Calculated properties

With PBEsol, we obtain for a neutral Fe-on-P antisite in ScFe2CP (space group Cmcm) (30-atom cell) a density of states within about 0.4 eV of the Fermi level of 0.610 states/eV per atom.
With HSE06+D3(BJ), we obtain for Ge substituting for Al in Ga3AlSe3S (space group P63mc) (1 in 6) (remark: doubtful) a net spin moment of the cell of 0.500 μB and a largest spin moment on one atom of 0.084 μB.
With r2SCAN, we obtain for the (11-20) CuO<sub>2</sub>Br surface (space group R-3m) (t<sub>film</sub> = 6.3 Å) a calculated band gap of 0.00 eV.
With HISS, we obtain for the (11-20) LiMnIrO<sub>6</sub> surface (space group P312) (t<sub>film</sub> = 10.0 Å) a largest spin moment on one atom of 2.721 μB.
With r2SCAN+SOC, we obtain for the (101) V<sub>8</sub>W surface (space group I4/mmm) (t<sub>film</sub> = 11.3 Å) a work function of 3.88 eV.
Calculations on the (110) Y<sub>3</sub>NbRu<sub>4</sub> surface (space group P4/mmm) (t<sub>film</sub> = 11.6 Å) with HISS yield a density of states within about 0.2 eV of the Fermi level of 0.413 states/eV per atom.
Calculations on the (101) surface of TaCo8 (space group I4/mmm) (9.6 Å film) with r2SCAN+rVV10 yield a work function of 4.57 eV.
Calculations on the (110) Co<sub>3</sub>PdNi<sub>2</sub> surface (space group P4/mmm) (t<sub>film</sub> = 7.1 Å) with r2SCAN yield a surface energy of 2.08 J/m².
Calculations on the (11-20) LaCrAs<sub>2</sub> surface (space group R-3m) (t<sub>film</sub> = 4.0 Å) with HSEsol (remark: doubtful: it includes the strain energy of another functional's geometry) yield a surface energy of 1.09 J/m².
Calculations on the (010) BeZnTe<sub>2</sub> surface (space group Pna2<sub>1</sub>) (t<sub>film</sub> = 16.5 Å) with HSE06 yield a calculated band gap of 2.79 eV.
With SCAN, we obtain for BaAlSiH (space group P3m1) a calculated band gap of 0.97 eV.
With HSE06, we obtain for BeSe<sub>2</sub> (space group Pa-3) a volume of 17.1 Å³ per atom.
Calculations on the (100) surface of CoNi4Cu5 (space group C2/m) (12.4 Å film) with PBEsol yield a mean distance to the nearest neighbour of 2.414 Å, a distance between the film's outermost nuclei of 11.11 Å and a shortest distance between two atoms of 2.320 Å.
Calculations on TaRuRhGe (space group I-4m2) with r2SCAN+D3(BJ) yield a volume of 14.5 Å³ per atom.
Calculations on C on the N site (CN) in ordered Sc<sub>1.5</sub>Al<sub>0.5</sub>N (space group P6<sub>3</sub>/mmc) (1 of 16 replaced) with MACE-MPA-0 (machine-learned potential) yield a substitution energy of 2.58 eV.
Calculations on the (100) Cu<sub>5</sub>Zn<sub>2</sub>Al surface (space group I4/mmm) (t<sub>film</sub> = 3.7 Å) with r2SCAN yield a calculated band gap of 0.00 eV.
With rVV10, we obtain for a 2D form of CoI<sub>3</sub> (space group C2/m) (3 monolayers) (remark: doubtful) a mean electron mass of 2.38 electron masses.
Calculations on a neutral interstitial Ar atom (Ar<sub>i</sub>) in Zr<sub>2</sub>Mo<sub>3</sub>Si<sub>4</sub> (space group P2<sub>1</sub>/c) (36-atom simulation cell) with PBEsol yield a density of states within about 0.4 eV of the Fermi level of 0.555 states/eV per atom.
Measurements on bulk SrTe (Fm-3m) find a smallest direct gap of 3.6 eV (optical spectroscopy). Calculations on the (10-10) strontium monotelluride surface (space group P6<sub>3</sub>/mmc) (t<sub>film</sub> = 15.9 Å) with PBEsol yield a calculated smallest direct gap of 1.664 eV.
Calculations on ordered In<sub>3</sub>Se<sub>1.5</sub>S<sub>2.5</sub> (space group Cm) with r2SCAN yield a density of states within about 0.4 eV of the Fermi level of 0.314 states/eV per atom, a shear modulus (Hill average) of 9.30 GPa, a Young's modulus (Hill average) of 26.38 GPa, an energy of mixing from In3S4 and In3Se4 in the Fd-3m structure of 5.252 meV/atom, a Poisson's ratio (Hill average) of 0.419 and a longitudinal speed of sound in a polycrystal of 3.618 km/s.
Calculations on the (010) surface of MgTi4N5 (space group Immm) (8.4 Å film) with r2SCAN yield a surface energy of 1.35 J/m².
Calculations on a neutral Pd vacancy (site 3 of 5) in NbFePd14 (space group P4/mmm) (32-atom cell) with HSE06 (remark: doubtful) yield a net spin moment of the cell of 9.775 μB.
Calculations on Ta<sub>2</sub>Nb (space group I4/mmm) with MACE-MPA-0 (machine-learned potential) yield a bulk modulus of 184 GPa.
With PBEsol, we obtain for S substituting for Sb in Al4As3Sb (space group I212121) (1 in 4) (remark: doubtful) a net spin moment of the cell of 0.333 μB and a largest spin moment on one atom of 0.021 μB.
With r2SCAN, we obtain for the (100) CaPd<sub>2</sub>InGa surface (space group P4/nmm) (t<sub>film</sub> = 8.7 Å) a density of states within about 0.2 eV of the Fermi level of 0.472 states/eV per atom.
With PBEsol, we obtain for ZrTi2WN2 (space group Amm2) a density of states within about 0.2 eV of the Fermi level of 0.552 states/eV per atom.
With HSE06, we obtain for the (100) surface of BaSrRhO3 (space group C2/m) (19.6 Å film) a calculated band gap of 0.00 eV.
With r2SCAN, we obtain for As substituting for P in SrRuP2O8 (space group C2/m) (1 in 6) a lattice constant a of 8.002 Å, a lattice constant b of 5.270 Å, a lattice constant c of 7.408 Å, a mean distance from the doped site to its 4 nearest neighbours of 1.692 Å and a change in volume per atom of 1.277 %.
With r2SCAN, we obtain for Sc substituting for Y in YCu2Zn3 (space group P6/mmm) (1 in 6) a substitution energy of 0.44 eV.
Calculations on ordered Cd<sub>0.5</sub>Zn<sub>0.5</sub>Te<sub>0.25</sub>S<sub>0.75</sub> (space group Cm) with PBEsol+D3(BJ) yield a mean electron mass of 0.12 electron masses.
Experimentally, V2GaC (P63/mmc) has a = 2.93, c = 12.84 Å (MAX phase). With r2SCAN, we obtain for V<sub>2</sub>GaC (space group P6<sub>3</sub>/mmc) a lattice constant a of 2.917 Å and a lattice constant c of 12.78 Å.
Calculations on tristrontium diarsenide (space group P-3m1) with r2SCAN (remark: doubtful: it relaxed to a cell whose proportions differ from the given one's by over 8%) yield a lowest optical phonon at the zone centre (negative if imaginary) of 85.72 cm⁻¹.